{"compound": "CrPt3", "space_group": "Pmmn", "method": "DFT (LDA)", "remark": "not the ground state", "density of electronic states g(E) within roughly 0.2 eV on either side of the Fermi level [states/eV per atom]": 1.351, "electron spin polarization in an energy window around E_F [%]": 51.74, "largest single-site spin moment (m_max) [Bohr magnetons]": 1.753, "experiment": "CrPt3 (Pm-3m): ordered moment = 2.88 μB (for Cr, polarized neutron diffraction)"}
{"compound": "hexagonal Ru2MoCrN4", "space_group": "P-6m2", "method": "SevenNet-l3i5 (machine-learned potential)", "min. optical phonon freq. at Γ (imag. as negative) [cm⁻¹]": -67.23}
{"compound": "cubic MgMo5Se8", "space_group": "F-43m", "method": "MVS", "remark": "doubtful: the gap is so narrow that the bands may be inverted", "harmonic mean of the directional hole effective masses [m₀]": 2.080}
{"compound": "monoclinic Gd2Mn2O7", "space_group": "C2/m", "system": "-3.6% axial strain along [100] at fixed cross-section", "method": "PBEsol+DMFT", "maximum PM-phase persistent d-shell moment [Bohr magnetons]": 2.760, "largest unscreened (instantaneous) d-shell local moment [Bohr magnetons]": 3.055}
{"compound": "monoclinic SrTi3O7", "space_group": "P2_1/m", "system": "ε_[100] = +1%, uniaxial", "method": "DFT-r2SCAN", "cell length a [Å]": 6.710, "b lattice parameter [Å]": 3.800, "lattice parameter c [Å]": 10.71, "ρ [g/cm3]": 4.215, "mean nearest-neighbor separation [Å]": 1.904, "minimum first-shell coordination distance d_min of O [Å]": 1.772}
{"compound": "LaAgAsF", "space_group": "P4/nmm", "method": "WC", "density of electronic states g(E) within roughly 0.2 eV on either side of the Fermi level [states/eV per atom]": 0.027}
{"compound": "rhombohedral Cs3MoO3F3", "space_group": "R3", "method": "DFT-PBEsol", "ΔH_f [eV per atom]": -2.51}
{"compound": "tetragonal Li4HfS4", "space_group": "I-42m", "method": "DFT-r2SCAN", "remark": "without LO-TO splitting", "ω_max(Γ) [cm⁻¹]": 448}
{"compound": "orthorhombic Pb3MgHg2Te6", "space_group": "Cmmm", "method": "DFT-PBEsol", "V/N [Å³/atom]": 30.2}
{"compound": "hexagonal BaCaPH", "space_group": "P6_3mc", "method": "GW (G0W0 from HSE06)", "calculated minimum direct band gap [eV]": 3.050}
{"compound": "trigonal Pt2Si3", "space_group": "P-3m1", "method": "AM05", "density of electronic states g(E) within roughly 0.2 eV on either side of the Fermi level [states/eV per atom]": 0.419}
{"compound": "PdAu2", "space_group": "C2/m", "method": "EAM (force field)", "V/N [Å³/atom]": 16.2}